Within PBEsol+DMFT, TiTa₂ [I4/mmm, #139] is found to have a calculated band gap of 0.00 eV.
Within CAM-B3LYP, La₂ScInO₆ [R3̄, #148] is found to have a calculated band gap of 9.23 eV.
GeB [Iba2, #45] was studied in HSE06, where its calculated band gap equals 0.00 eV.
Na₄HgP₂ [R3̄m, #166] was studied in HSE06, where its calculated band gap equals 1.57 eV.
Zr₂Pd₃Si [R3̄m, #166] was studied in HSE06, where its calculated band gap equals 0.00 eV.
wurtzite-stannite CdCu₂SiS₄ (on the lattice of MnCu2SiS4) was studied in r²SCAN, where its calculated band gap equals 1.62 eV. When unstrained CdCu2SiS4 (orthorhombic, Pmn21) is measured, the band gap is 2.45 eV.
Hf₆Nb₂CrIn₃ [Cmmm, #65] was studied in HSE06, where its calculated band gap equals 0.00 eV.
Within HSE06, Cd₂Zn₂S₃Te [R3m, #160] is found to have a calculated band gap of 0.52 eV.
Ga₃AlAsSb₂P [Pm, #6] was studied in HISS+SOC, where its calculated band gap equals 1.22 eV.
C₂INO [P1̄, #2] (at 4 GPa) was studied in HSE06+D3, where its calculated band gap equals 2.31 eV.
Within GW (G₀W₀@PBE), ZrTiSi₂O₈ [Immm, #71] is found to have a calculated band gap of 3.07 eV.
BaAgGa₃ [Fmm2, #42] was studied in HSE06, where its calculated band gap equals 0.00 eV.
Na₃TaSSe₃ [R3m, #160] was studied in GGA-PBEsol, where its calculated band gap equals 2.79 eV.
Nb₂RuCu [Fm3̄m, #225] was studied in LDA, where its calculated band gap equals 0.00 eV.
Within r²SCAN, Zr₂MnB₄ [Immm, #71] is found to have a calculated band gap of 0.00 eV.
Cu₂HgSiSeS₂Te [Cm, #8] (-0.5% uniaxial strain along [100]) was studied in TPSSh, where its calculated band gap equals 0.99 eV.
Within r²SCAN, pyrite-type GeN₂ (+1% biaxial strain in the (001) plane) is found to have a calculated band gap of 2.76 eV.
Within DD-PBE0, KNaNb2O6 [Pm] (-2.25% biaxial strain in the (001) plane, other dimensions held) is found to have a calculated band gap of 3.77 eV.
LaNiGa [P-6m2] was studied in LDA, where its calculated band gap equals 0.00 eV.
trizinc divanadate [P1̄, #2] (at 5 GPa) was studied in r²SCAN, where its calculated band gap equals 2.71 eV. As measured, Zn3V2O8 (Cmce) at ambient pressure has a band gap of 2.96 eV (powder, UV-vis absorption edge with integrating sphere).
ordered Ba₁.₅Sr₁.₅Zn [Immm, #71] was studied in HSE06, where its calculated band gap equals 0.00 eV.
Cs₂SnCl₂I₂ [I4/mmm, #139] (-0.8% biaxial strain in the (100) plane) was studied in HSE06, where its calculated band gap equals 2.12 eV. In experiments on unstrained Cs2SnCl2I2 (I4/mmm), the optical gap is 2.62 eV (powder, diffuse reflectance).
PbGe₂Te₃ [Cm, #8] was studied in LDA, where its calculated band gap equals 0.54 eV.
Within vdW-DF3-opt1, MgZn3Se4 [Pm] (on the lattice of MgZn3S4) is found to have a calculated band gap of 2.10 eV.
HfS₂Cl₂ [P1̄, #2] was studied in HISS, where its calculated band gap equals 3.09 eV.
Cu₂InBSe₄ [I4̄, #82] was studied in WC, where its calculated band gap equals 0.55 eV.
TiNbGe [Pmmn] (on the lattice of TiMoGe) was studied in HSE06, where its calculated band gap equals 0.00 eV.
Mo₃In [P4/mmm, #123] (on the lattice of Ta3In) was studied in HSE06, where its calculated band gap equals 0.00 eV.
Ba2NiZn [R3m] was studied in GGA-PBEsol, where its calculated band gap equals 0.00 eV.
In₄GaP₄As [I4̄m2, #119] (at 1 GPa) was studied in rMS-RPBEl, where its calculated band gap equals 0.70 eV.
cubic manganese hexafluorozirconate [Fm3̄m, #225] was studied in HSE06, where its calculated band gap equals 5.74 eV.
Within SG4, GaAl4N2Sb3 [I-4m2] is found to have a calculated band gap of 0.00 eV.